When ScTi2N2 [No. 71] is calculated with PBEsol, the B_0 is 182 GPa.
We ran PBEsol on In3BN2P2 [P-4m2] (+1.5% biaxial strain in the (001) plane, other dimensions held) and found that its DOS within ~0.2 eV of E_F is 0.118 states/eV per atom, its strain energy is 5.469 meV/atom and its average in-plane normal stress (+ tensile, − compressive) is 3.429 GPa.
When PdAu5 [No. 65] is calculated with EAM (force field) (remark: without LO-TO splitting), the top zone-centre optical mode is 140 cm^-1.
We ran r²SCAN on LuInSe2 [No. 160] and found that its a-axis lattice constant is 4.031 Å, its cell length c is 23.53 Å, its calculated density is 6.738 g/cm^3 and its average nearest-neighbor distance ⟨d_NN⟩ is 2.925 Å.
When GaAl2BAs4 [Pmm2] is calculated with SOGGA11-X, the calculated band-gap energy is 3.1 eV.
When WSeCl4 [P-1] is calculated with HSE06+D3(BJ), the lowest zone-centre optic mode frequency (negative when imaginary) is 39.44 cm^-1.
When RbNaSb2S4 [No. 5] is calculated with SG4, the E_f is -0.6 eV atom⁻¹.
When Na2CuAs [Cmcm] (+2% uniaxial strain along [001], other dimensions held) is calculated with HSE06, the lowest zone-centre optic mode frequency (negative when imaginary) is 88.40 cm^-1.
When BaCaGe4O10 [P1] is calculated with RS-DDH, the calculated band-gap energy is 5.1 eV.
When MgP2O6 [No. 162] is calculated with r²SCAN, the mean atomic volume is 9 Å3/atom.
When Sr4NiPtZn2N2 [I4/mmm] is calculated with PBEsol+DMFT, the max. long-lived d moment (PM state) is 0.036 Bohr magnetons, the maximum instantaneous local moment of a d shell is 0.714 Bohr magnetons and the quasiparticle mass enhancement is 1.008.
When AlGa2Ge [No. 123] is calculated with OFR2, the DOS within ~0.2 eV of E_F is 0.380 states/eV per atom.
When Na5HBr3F [No. 8] is calculated with PBEsol+D3(BJ), the calculated direct band gap is 4.239 eV.
We ran OFR2 on GeSi9 [No. 160] and found that its effective mass of electrons is 0.27 m_0.
We ran HSE06 on CsKZnO2 [No. 107] and found that its calculated band-gap energy is 3.3 eV.
When NaHTe [P21/m] is calculated with PET-OMat-S (machine-learned potential), the mean atomic volume is 25 Å3/atom.
When Hg3Te2F2 [No. 199] is calculated with r²SCAN, the mean atomic volume is 26 Å3/atom.
When Hf2ZrGa3 [No. 65] (under biaxial strain of +2.25% in the (001) plane) is calculated with HISS, the mean atomic volume is 19 Å3/atom.
When Pb3Zn2S2Te3 [Cm] is calculated with PBEsol, the a-axis lattice constant is 16.68 Å, the lattice constant b is 4.089 Å, the cell length c is 10.73 Å, the calculated density is 6.735 g/cm^3, the average nearest-neighbor distance ⟨d_NN⟩ is 2.627 Å and the angle β between the conventional lattice vectors a and c is 126.0 °.
We ran B3LYP on Ga4AsPSb2 [No. 82] (ε_[100] = +0.5%, uniaxial) and found that its lowest zone-centre optic mode frequency (negative when imaginary) is 75.18 cm^-1.
When Fe2Pd3Zn [No. 123] is calculated with PBEsol, the elastic stiffness constant C13 is 149.6 GPa, the elastic stiffness constant C33 is 253.5 GPa, the elastic stiffness constant C44 is 106.1 GPa, the highest spin magnetic moment among all atomic sites is 2.991 Bohr magnetons, the Poisson's ratio (Hill) is 0.309 and the longitudinal sound speed in the polycrystalline material is 5.324 km/s.
When cubic SrTiO3 [No. 221] is calculated with PBEsol+U, the calculated direct band gap is 2.768 eV. Experimentally, it has a smallest direct gap of 3.77 eV (cubic perovskite, single crystal, 300 K, spectroscopic ellipsometry).
We ran PBEsol on TaNbO2I4 [No. 8] (remark: doubtful: it includes the strain energy of another functional's geometry) and found that its energy of mixing ΔE_mix (reference states: TaOI2 and NbOI2, both in space group C2/m) is -2.456 meV/atom.
We ran PBEsol on RuCuAl2 [No. 65] and found that its lowest zone-centre optic mode frequency (negative when imaginary) is 136.6 cm^-1, its e-ph coupling constant is 0.263 and its electronic MFP λ_e (T = 300 K) is 12.01 nm.